DFT results

Within r2SCAN, rhombohedral Sc₃Ti₂C₅ [R3̄m] is found to have a cell volume per atom of 12 Å³/atom. Within PBE, BiRhTe [Pca21] is found to have a cell volume per atom of 24 Å³/atom. Ta2WO8 [Pmma] was studied in r²SCANh, where its calculated direct gap E_g^dir equals 3.37 eV, its calculated E_g^SOC equals 2.68 eV, its theoretical density equals 7.86 g/cm3 and its formation energy with respect to competing phases equals 10 meV per atom. Within r²SCANh, cubic SrTiO3 [Pm-3m] is found to have a cell volume per atom of 12 Å³/atom. In the lab, it shows a volume of 11.91 Å³/atom (diffraction). Within PBE force theorem, hexagonal Co₆RhPd [P6̄m2] (transition: Curie) is found to have a paramagnetic Curie temperature θ_p (force theorem) of 1628 K, a magnon bandwidth from the magnetic force theorem of 608 meV and a D_sw (magnetic force theorem) of 639 meV Å². cubic Ca₂AuBi [Fm3̄m] was studied in r2SCAN, where its cell volume per atom equals 27 Å³/atom. orthorhombic Li₇SbS₂ [Immm] was studied in PBE, where its theoretical density equals 2.32 g/cm3, its formation energy with respect to competing phases equals 112 meV per atom and its crystal binding energy relative to isolated atoms equals 2.97 eV atom⁻¹. anhydrite II (CaSO₄) was studied in G0W0 from r²SCAN, where its smallest vertical quasi-particle gap at the G₀W₀ level with an r²SCAN reference equals 10.20 eV and its minimum direct gap minus fundamental gap from G0W0 on top of r2SCAN equals 0.52 eV. triclinic Sc₂O(OH)₂Br₂·H₂O [P1̄] was studied in r²SCAN+rVV10, where its magnetic moment per atom equals 0.0 μB/atom. Within r²SCANh, tetragonal Li₂CaSiO₄ [I4̄2m] is found to have a calculated direct gap E_g^dir of 7.67 eV, a theoretical density of 2.99 g/cm3 and a formation energy with respect to competing phases of -20 meV per atom. triclinic AgHg₂AuO₄ [P1̄] was studied in HSE06, where its calculated direct gap E_g^dir equals 1.71 eV. Within PBE, orthorhombic MoNiSiP [Pnma] is found to have a cell volume per atom of 13 Å³/atom.